Simulation summary

With r2SCAN meta-GGA, we obtain for YVOSe2 (#12) (remark: may be too low, without LO-TO splitting) a maximum phonon frequency of 506 cm^-1.

With r2SCAN+U, we obtain for CoP2O6 (C2/c) (remark: may be too low, without LO-TO splitting) a maximum phonon frequency of 1354 cm^-1.

Calculations on Ba4Mn3ScO12 (#166) with r2SCAN+U (remark: may be too low, without LO-TO splitting) yield a maximum phonon frequency of 718 cm^-1.

With r2SCAN+rVV10, we obtain for black elemental phosphorus (#64) a maximum phonon frequency of 477 cm^-1, a centroid of the phonon DOS of 293 cm^-1, a Debye temperature ΘD based on the mean phonon frequency ⟨ω⟩ of 563 K, a largest phonon band gap of 74 cm^-1, a zero-point vibrational energy of 54.6 meV per atom and an isochoric specific heat capacity (298 K) of 0.667 J g⁻¹ K⁻¹. In the lab, it shows a Debye temperature of 306 K (single crystal, calorimetric, relaxation calorimetry).

With r2SCAN meta-GGA, we obtain for BaMg2V2O8 (#142) a maximum phonon frequency of 937 cm^-1, a centroid of the phonon DOS of 393 cm^-1, a Debye temperature ΘD based on the mean phonon frequency ⟨ω⟩ of 754 K, a largest phonon band gap of 265 cm^-1, a zero-point vibrational energy of 73.1 meV per atom and an isochoric specific heat capacity (298 K) of 0.573 J g⁻¹ K⁻¹.

Calculations on Zr5Sb3S (#193) with r2SCAN meta-GGA yield a maximum phonon frequency of 408 cm^-1, a centroid of the phonon DOS of 159 cm^-1, a Debye temperature ΘD based on the mean phonon frequency ⟨ω⟩ of 305 K, a largest phonon band gap of 25 cm^-1, a zero-point vibrational energy of 29.6 meV per atom and an isochoric specific heat capacity (298 K) of 0.249 J g⁻¹ K⁻¹.

Calculations on half-Heusler MnPtSn (F-43m) with r2SCAN meta-GGA yield a maximum phonon frequency of 196 cm^-1, a centroid of the phonon DOS of 134 cm^-1, a Debye temperature ΘD based on the mean phonon frequency ⟨ω⟩ of 257 K, a largest phonon band gap of 0 cm^-1, a zero-point vibrational energy of 24.9 meV per atom and an isochoric specific heat capacity (298 K) of 0.195 J g⁻¹ K⁻¹.

With r2SCAN meta-GGA, we obtain for TaW (Fd-3m) a maximum phonon frequency of 198 cm^-1, a centroid of the phonon DOS of 150 cm^-1, a Debye temperature ΘD based on the mean phonon frequency ⟨ω⟩ of 287 K, a largest phonon band gap of 0 cm^-1, a zero-point vibrational energy of 27.8 meV per atom and an isochoric specific heat capacity (298 K) of 0.131 J g⁻¹ K⁻¹.